{"compound": "half-Heusler lithium zinc nitride", "method": "DFT-HSE06", "theoretical energy gap [eV]": 1.9, "lab value": "band gap = 1.91 eV (at an unstated temperature)"}
{"compound": "spinel CdSc2S4", "method": "DFT-r2SCAN", "theoretical energy gap [eV]": 1.4, "lab value": "optical gap = 2.3 eV (spinel, optical absorption)"}
{"compound": "monoclinic tristrontium uranate (Sr3UO6)", "space_group": "P21/c", "method": "DFT-HSE06", "theoretical energy gap [eV]": 4.1}
{"compound": "orthorhombic Cr2Fe3B4 (chromium iron boride)", "space_group": "Immm", "method": "DFT-r2SCAN", "theoretical energy gap [eV]": 0.0}
{"compound": "In5As3Te3", "space_group": "Pmm2", "method": "DFT-HSE06", "theoretical energy gap [eV]": 0.1}
{"compound": "GeTeSe", "space_group": "I212121", "method": "DFT-HSE06", "theoretical energy gap [eV]": 1.3}
{"compound": "tetragonal LiSrBi2Br (lithium strontium bismuth bromide)", "space_group": "P4/nmm", "method": "DFT-PBEsol", "theoretical energy gap [eV]": 0.0}
{"compound": "tetragonal lutetium oxide iodide (LuOI)", "space_group": "P4/nmm", "method": "HSE06 with spin-orbit coupling", "theoretical energy gap [eV]": 4.0}